Simulation summary

According to r²SCAN, Ti₂Ta₃CN₄ [#187] (lattice fixed to that of Ta₃V₂CN₄) has a mean distance to the nearest neighbour of 2.157 Å and a mean distance from the Ti site to its 6 nearest neighbours of 2.159 Å. At the PBEsol+D3(BJ) level, CdMg₂N₂ [#139] (lattice fixed to that of Mg₂ZnN₂) shows a density of states within about 0.2 eV of the Fermi level of 0.197 states/eV per atom. At the GGA-PBEsol level, BiLu₂SbO₆ [#146] (+1% biaxial strain in (0001), no Poisson relaxation) shows a mean distance to the nearest neighbour of 2.109 Å, a shortest distance from Sb to its first shell of neighbours of 2.051 Å and a longest distance from Sb to its first shell of neighbours of 2.051 Å. At the SG4 level, CdHg2BeTe4 [I-4] shows a hole mass (harmonic mean over directions) of 0.115 m_e. At the r²SCAN level, K5AuI4 [C2/m] shows a formation energy of -1.50 eV per atom. According to HSE, NbZr₃C₂N₂ [#187] (remark: doubtful: it includes the strain energy of another functional's geometry) has a formation energy of -1.27 eV per atom. According to LAK, MoTa₄ [#166] has a volume of 18.4 Å³ per atom. According to GGA-PBEsol, chalcopyrite SnZnN₂ ((001) in-plane biaxial strain of -1%) has a volume of 13.3 Å³ per atom. According to PET-OMat-S+D3(BJ) (machine-learned potential), Cd₂PbRb₂Se₄ [#12] has a shear modulus (Hill average) of 14.02 GPa, a Young's modulus (Hill average) of 35.64 GPa, a Poisson's ratio (Hill average) of 0.271, a longitudinal speed of sound in a polycrystal of 2.844 km/s, a transverse speed of sound in a polycrystal of 1.594 km/s and an elastic Debye temperature of 168.7 K. At the PET-OMat-S (machine-learned potential) level, Ti2AlC [R-3m] (-1.5% biaxial strain in the (11-20) plane) (remark: without LO-TO splitting) shows a highest zone-center phonon of 672 cm⁻¹. According to MACE-MPA-0 (machine-learned potential), Rh₃FeMn₂Zr₆ [#65] has a volume of 16.9 Å³ per atom. At the r²SCAN level, In2Ga3P3As2 [R3m] shows a volume of 23.4 Å³ per atom. At the r²SCAN level, CdIn2SiO6 [R3] (remark: without LO-TO splitting) shows a highest zone-center phonon of 703 cm⁻¹. According to r²SCAN, Zn₃CdTe₄ [#115] (+1.6% biaxial strain in (001), no Poisson relaxation) has a static dielectric constant of 11.2. At the r²SCAN level, NbAlBa₂O₆ [#123] shows a volume of 12.9 Å³ per atom. At the rSCAN level, Pt₃Pd₃Hf₂ [#69] shows a calculated band gap of 0.00 eV. At the DFT-LDA level, SnInPt [#216] (remark: doubtful) shows a density of states within about 0.4 eV of the Fermi level of 0.340 states/eV per atom and an energy of mixing from PtSn2 and PtIn2 in the Fm-3m structure of -29.63 meV/atom. According to vdW-DF-cx, face-centered cubic Ir (-0.8% axial strain in the [110] direction) has a density of states within about 0.2 eV of the Fermi level of 0.920 states/eV per atom, a mean Fermi velocity of 7.835 10⁵ m/s, a Drude plasma energy (mean over directions) of 10.66 eV, a resistivity times mean free path, ρλ (mean over directions) of 3.679 10⁻¹⁶ Ω m², an energy relative to the unstrained cell of 1.821 meV/atom and a uniaxial stress, positive in tension of -5.109 GPa. In the lab, Ir (Fm-3m) shows a product of resistivity and mean free path of 3.8 10⁻¹⁶ Ω m² (film, 295 K, by Fuchs' model, Fuchs-Sondheimer fit of resistivity against thickness). At the GGA-PBEsol level, MnYF₆ [#225] shows a calculated band gap of 0.00 eV. At the r2SCAN+D3(BJ)-ATM level, NaLi2Se8S [Imm2] (remark: doubtful: the cell and its end members may not have kept one structure) shows an energy of mixing from NaLi2Se9 and NaLi2S9 in the Imm2 structure of 16.28 meV/atom. According to PET-MAD-S 1.6 (machine-learned potential), LiBrF₆ [#166] has a volume of 16.2 Å³ per atom. At the r²SCAN level, In₃P₂N [#119] shows a formation energy of -0.16 eV per atom. According to LAK, Ga₂Cu₂ScCa [#164] has a formation energy of -0.46 eV per atom. According to HSE, PtPdCa₂H₈ [#12] has a volume of 10.9 Å³ per atom. At the GW (G0W0 from r2SCAN) level, Al₂In₃As₅ [#160] shows a calculated smallest direct gap of 1.092 eV. According to r²SCAN, SnAuLa [#186] ((0001) in-plane biaxial strain of +1%) has a lattice constant a of 4.808 Å, a lattice constant c of 7.944 Å, a density of 9.492 g/cm³, a mean distance to the nearest neighbour of 2.960 Å, a shortest distance from Sn to its first shell of neighbours of 2.848 Å and a longest distance from Sn to its first shell of neighbours of 2.848 Å. Experimentally, unstrained SnAuLa (LiGaGe-type hexagonal, P63mc) has a = 4.738, c = 7.863 Å (single crystal, 296 K, single-crystal XRD). According to GGA-PBEsol, cubic BaF₂ [#225] ((110) in-plane biaxial strain of +1.6%) has a volume of 19.9 Å³ per atom. Experiment gives unstrained BaF2 (Fm-3m) a volume of 19.86 Å³/atom (diffraction). According to vdW-DF-cx, GeSn₂ [#156] has a calculated band gap of 0.00 eV. According to MACE-MPA-0 (machine-learned potential), Ca4Ir3RhAg2 [Cm] has a volume of 21.9 Å³ per atom. According to HSE, ZnAgAsO₄ [#82] ((001) in-plane biaxial strain of +1.5%) has a calculated smallest direct gap of 3.487 eV. At the DFT-LDA level, Mg₃RbKGeP₄ [#3] (+2.4% axial strain in the [001] direction) shows a calculated smallest direct gap of 1.157 eV. At the r²SCAN level, Zr₃WSi₃Ge [#6] (lattice fixed to that of WTi₃Si₃Ge) shows a density of states within about 0.2 eV of the Fermi level of 0.517 states/eV per atom.